Computed values

Mg2CdSe3 in Cc
functional: r²SCAN
volume per atom: 27.1 Å³ per atom

Ag2ZnSiS2Se2 in Fmm2, lattice fixed to that of Ag2ZnGeS2Se2
functional: r²SCAN
remark: without LO-TO splitting
top zone-centre optical mode: 454 cm⁻¹

AgZrZnSn in Pmmm
functional: PET-MAD-S 1.6 (machine-learned potential)
ΔE_f: -0.30 eV atom⁻¹

In2TlAl2Sb5 in Imm2
functional: r²SCAN
lattice parameter a: 4.549 Å
unit-cell edge length b: 22.73 Å
c: 6.407 Å
ρ: 5.497 g/cm³
⟨d_NN⟩: 2.738 Å
minimum distance from Sb to its nearest neighbors: 2.670 Å

NaBeAs in P-6m2
functional: PET-OMAD-S (machine-learned potential)
volume per atom: 18.9 Å³ per atom
observed: NaBeAs (P63/mmc): volume 18.85 Å³/atom (diffraction)

W3Ir in Pm-3n
functional: HSE06
remark: doubtful: it includes the strain energy of another functional's geometry
ΔE_f: 0.02 eV atom⁻¹

Pt7Ni2 in P-31m, +2.4% biaxial strain in the (11-20) plane
functional: MEAM (force field)
total energy per atom referenced to zero strain: 14.89 meV atom⁻¹
direction-averaged in-plane stress σ_ip (positive for tension): 6.747 GPa

SmNi2P2 in Fmmm
functional: WC
DOS within ~0.4 eV of E_F: 1.606 states/eV per atom
largest local spin magnetic moment μ_spin: 5.418 Bohr magnetons